Simulation summary

Q: What does DFT-PBEsol give for NaCl-type MgSe?
A: The εs is 17.2.

Task: estimate the SCAN result for hexagonal VSe [P63mc] (remark: doubtful: it includes the strain energy of another functional's geometry).
Answer: total energy with respect to the NaCl-type structure 266.3 meV atom⁻¹

Task: estimate the MS2 result for BaRh2P2 [I4/mmm].
Answer: volume 19.5 Å³/atom

Q: What does MEAM (force field) give for osbornite (TiN) (+0.75% biaxial strain in the (001) plane) (remark: without LO-TO splitting)?
A: The top zone-centre optical mode is 480 cm^-1.

Q: What does DFT-PBEsol give for cubic perovskite SnHfO3?
A: The elastic modulus C44 is 65.28 GPa, the Poisson's ratio νH in the Hill approximation is 0.293, the polycrystalline P-wave velocity is 5.976 km s⁻¹, the S-wave velocity of the polycrystalline material is 3.234 km s⁻¹ and the Debye temperature from elastic constants is 448.8 K.

Q: What does SevenNet-l3i5 (machine-learned potential) give for LiAuCl2 [Amm2] (remark: doubtful: it relaxed to a cell whose proportions differ from the given one's by over 8%)?
A: The volume is 24.6 Å³/atom.

Task: estimate the r2SCAN+D3(BJ) result for Sn2SSe3 [P-3m1] (at 1.5 GPa).
Answer: lattice parameter a 3.763 Å, unit cell dimension c 23.75 Å, ρ_calc 5.775 g/cc, average nearest-neighbour interatomic distance 2.659 Å, shortest S–X distance (X in the first shell) 2.598 Å and maximum first-shell S–neighbour separation r_max 2.598 Å

Q: What does DFT-PBEsol give for rhombohedral Hg2AsF [R3m]?
A: The formation enthalpy is -0.37 eV/atom.

Task: estimate the DFT-PBE result for orthorhombic ScInAlN3 [Imm2].
Answer: formation enthalpy -0.80 eV/atom

Q: What does GFN1-xTB (tight binding) give for hexagonal ordered Ge0.25Si0.75 [P-6m2] (+1.5% biaxial strain in the (11-20) plane, other dimensions held)?
A: The calculated smallest direct gap is 0.889 eV.

Task: estimate the DFT (LDA) result for Co [Fm-3m] (spins ferromagnetic).
Answer: total density of states (TDOS) at EF 1.149 states/eV per atom, average Fermi velocity 3.807 10⁵ m/s, spin polarisation in the vicinity of the Fermi level -73.75 % and maximum site-projected spin moment 1.608 μB
When Co (cubic close-packed (fcc), nanocrystalline, Fm-3m) is measured, the ordered moment is 1.8 μB (film, 21.6 nm, for Co, 300 K, SQUID magnetometry).

Q: What does DFT-PBEsol give for orthorhombic BaTeSe [Fmmm]?
A: The lattice parameter a is 8.787 Å, the length of lattice vector b is 9.573 Å, the unit cell dimension c is 9.742 Å, the ρ_calc is 5.575 g/cc, the average nearest-neighbour interatomic distance is 2.879 Å and the shortest Te–X distance (X in the first shell) is 2.758 Å.

Q: What does PBE0@PBE give for orthorhombic SnI2 [Pnma]?
A: The calculated smallest direct gap is 3.167 eV.
When SnI2 (layered 2H-PbI2 type (1T) monolayer, P-3m1) is measured, the band gap is 2.9 eV (monolayer, film, scanning tunnelling spectroscopy).

Q: What does DFT-r2SCAN give for monoclinic TiTaVSi6 [P2] (+1% uniaxial strain along [010])?
A: The lattice parameter a is 4.655 Å, the length of lattice vector b is 6.544 Å, the unit cell dimension c is 4.681 Å, the ρ_calc is 6.009 g/cc, the average nearest-neighbour interatomic distance is 2.532 Å and the shortest Ta–X distance (X in the first shell) is 2.603 Å.

Task: estimate the DFT-PBEsol result for orthorhombic HfSn2SiO8 [Cmmm] (+3% biaxial strain in the (001) plane) (remark: without LO-TO splitting).
Answer: top zone-centre optical mode 746 cm^-1

Task: estimate the LAK result for InBP2 [P3m1] (remark: doubtful: it includes the strain energy of another functional's geometry).
Answer: formation enthalpy 0.10 eV/atom